Simulation summary

Formula  Space group  Case  Functional  Remark  Result  measured
KLuPo2  P63/mmc  -  r2SCAN+rVV10  -  total magnetic moment per atom 0.00 μB per atom  -
Y3Zn3N5  R3m  -  r2SCAN  -  E_form -1.10 eV atom⁻¹  -
CoZnGe  P4/nmm  -  r2SCAN  -  signed distance to the hull of all other phases (positive above) 36 meV/atom  -
TlPb2SbO4  Pmm2  -  r2SCAN+rVV10  -  bulk modulus 34 GPa  -
NaTa2BS2  P-3m1  -  r2SCAN  -  total magnetic moment per atom 0.00 μB per atom  -
NaIr2Si2  I4/mmm  -  r2SCAN  -  total magnetic moment per atom 0.00 μB per atom  -
Li3WO3F3  Cm  -  r2SCAN+rVV10  -  ρ 4.80 g/cc; atomisation energy per atom 5.25 eV atom⁻¹  -
MgFe2O3  P-3m1  -  HSE06  -  E_form -1.93 eV atom⁻¹  -
GdCoAl  R-3m  -  r2SCAN  -  theoretical Eg 0.00 eV  -
LiBi2SbO6  C2/c  -  HSE06  -  E_form -1.39 eV atom⁻¹  -
MnPtAs  F-43m  -  r2SCAN  -  E_form -0.50 eV atom⁻¹  -
ScHCl2  P63/mmc  gap: HSE06, wavelength: 589, thickness: 500  an independent-particle absorption spectrum (r2SCAN+rVV10, shifted to HSE06's gap)  -  Abbe number 20.9  -
(POBr3)(P4O9)  R3m  -  r2SCAN+D4  -  theoretical Eg 4.16 eV  -
LaMoN3  R3c  -  HSE06  -  theoretical Eg 1.96 eV  -
CuFeSiO4  Fdd2  -  r2SCAN+rVV10  -  total magnetic moment per atom 0.00 μB per atom  -
LiAl(PO4)(OH)  P-1  -  r2SCAN+rVV10  -  total magnetic moment per atom 0.00 μB per atom  -
Ba3W2O9  R-3c  -  r2SCAN+rVV10  -  E_form -2.98 eV atom⁻¹  -
Ag2Mg3C9Cl8  P-3m1  -  r2SCAN+rVV10  -  ρ 3.02 g/cc; atomisation energy per atom 5.17 eV atom⁻¹; density of states at the Fermi level 0.004 per eV per atom  -
Rb2ThUO6  Fm-3m  -  r2SCAN  -  theoretical Eg 2.17 eV  -
MgP2O6  C2/c  -  PBE0  -  volume per atom 11.9 Å³/atom  -
Hf2F  R-3m  -  r2SCAN+rVV10  -  E_form -1.59 eV atom⁻¹  -
sodium indate  R-3m  -  r2SCANh  -  theoretical Eg 3.53 eV  band gap 3.85 eV (powder, diffuse reflectance)
FrFeF6  R-3  -  r2SCAN+U  the magnetic order is undecided  total magnetic moment per atom 0.00 μB per atom  -
Tl3BrF2  P4mm  -  HSEsol  -  theoretical minimum direct band gap 3.18 eV; ρ 7.62 g/cc; signed distance to the hull of all other phases (positive above) 33 meV/atom  -